Calculated properties

We ran DFT (PBEsol) on Sr2TeF2 [I4/mmm] and found that its Debye temperature derived from elastic moduli is 268.5 K.
When ordered Cs0.5K0.5Se0.5S0.5 [P3m1] is calculated with r2SCAN meta-GGA, the electron band mass is 0.45 m₀.
We ran SOGGA on SrMn2NAs [Cmcm] (remark: doubtful: it includes the strain energy of another functional's geometry) and found that its formation energy is -0.7 eV atom⁻¹.
When Au2In [I4/mmm] is calculated with PET-OMAD-S (machine-learned potential), the incompressibility is 105 GPa.
When CsRb2BiF6 [R3] (under biaxial strain of +1% in the (0001) plane) is calculated with r²SCAN+SOC, the E_strained − E_unstrained is 0.701 meV per atom and the avg. in-plane stress (+ = tension) is 0.498 GPa.
When SrSb2SnO6 [R3] (at 4 GPa) is calculated with r2SCAN meta-GGA, the minimum optical phonon frequency ω_min at the Γ point (imaginary modes negative) is 93.93 cm⁻¹, the mean electronic dielectric constant ε∞ is 4.718, the isotropically averaged refractive index n(λ → ∞) is 2.172 and the extraordinary minus ordinary refractive index is -0.129.
When ordered CuIn0.5Ga0.5SeTe [C2] is calculated with DFT (PBEsol), the cell volume per atom is 25 A^3/atom.
We ran r2SCAN meta-GGA on ordered In0.5Ga0.5YN2 [R3m] (uniaxial ε_[11-20] = +3.6%, ε⊥ = 0) (remark: doubtful) and found that its mean electronic dielectric constant ε∞ is 7.054 and its isotropically averaged refractive index n(λ → ∞) is 2.656.
We ran rigid-ion Morse (force field) on ordered Sn0.5Ge0.5O2 [P21212] and found that its cell volume per atom is 11 A^3/atom.
When LaNb2Ru3 [P4/mmm] is calculated with DFT (PBEsol), the incompressibility is 168 GPa.
We ran DFT (PBEsol) on La3ScS4 [Cmmm] and found that its incompressibility is 92 GPa.
When Cs2ScInTe4 [C2] is calculated with mBEEF, the formation energy is -1.1 eV atom⁻¹.
We ran SevenNet-l3i5 (machine-learned potential) on ZrAgGa2 [P4/mmm] and found that its cell volume per atom is 18 A^3/atom.
When SrMg2Ti2O7 [Imm2] is calculated with r2SCAN meta-GGA, the cell length a is 3.960 angstrom, the unit-cell parameter b is 16.52 angstrom, the lattice constant c is 4.071 angstrom, the volumetric mass density is 4.290 g/cm^3, the mean NN distance is 1.979 angstrom and the minimum first-shell distance around Mg is 2.000 angstrom.
When TiRuGe [P63/mmc] is calculated with DFT (PBEsol), the incompressibility is 203 GPa.
We ran r2SCAN meta-GGA on Mn2FeNi9 [P-3m1] and found that its volumetric mass density is 8.682 g/cm^3, its mean NN distance is 2.488 angstrom, its cell length a is 5.003 angstrom, its lattice constant c is 6.124 angstrom and its average nearest-neighbor distance at the 12-coordinate Fe site is 2.492 angstrom.
When ordered Cd0.25Zn0.75Se0.75Te0.25 [Pmm2] is calculated with Stillinger-Weber (force field), the cell volume per atom is 25 A^3/atom.
We ran DFT (PBEsol) on La2Rh4NiPdB2 [I4/mmm] (uniaxial strain ε = -3% along [001]) (remark: without LO-TO splitting) and found that its highest-frequency Γ mode without LO–TO splitting is 678 cm⁻¹.
We ran rev-vdW-DF2 on NaSnN [P63mc] and found that its cell volume per atom is 18 A^3/atom. Experiment gives NaSnN (P63mc) a volume of 17.44 Å³/atom (220 K, diffraction).
We ran SCAN+rVV10 on CaSe2 [C2/m] and found that its computed energy band gap is 0.6 eV.
We ran PET-OMat-S (machine-learned potential) on HgTe [F-43m] (uniaxial ε_[111] = +3%, ε⊥ = 0) and found that its E_strained − E_unstrained is 6.821 meV per atom and its uniaxial tensile stress (negative in compression) is 1.843 GPa.
When Ag3SbTe3 [R3c] is calculated with PET-OMAD-S (machine-learned potential), the elastic constant C44 is 14.47 GPa, the Voigt-Reuss-Hill Poisson ratio ν_VRH is 0.341, the polycrystalline longitudinal elastic wave velocity vl is 2.773 km/s, the polycrystalline shear wave velocity is 1.363 km/s and the Debye temperature derived from elastic moduli is 151.0 K.
When ordered CdSe0.5Te0.5 [I-42d] (P = 1.5 GPa) is calculated with SevenNet-0+D3(BJ) (machine-learned potential), the minimum optical phonon frequency ω_min at the Γ point (imaginary modes negative) is 18.53 cm⁻¹.
We ran r²SCAN-L on NiCu2In4 [R-3m] (under biaxial strain of +3% in the (0001) plane) and found that its cell volume per atom is 20 A^3/atom.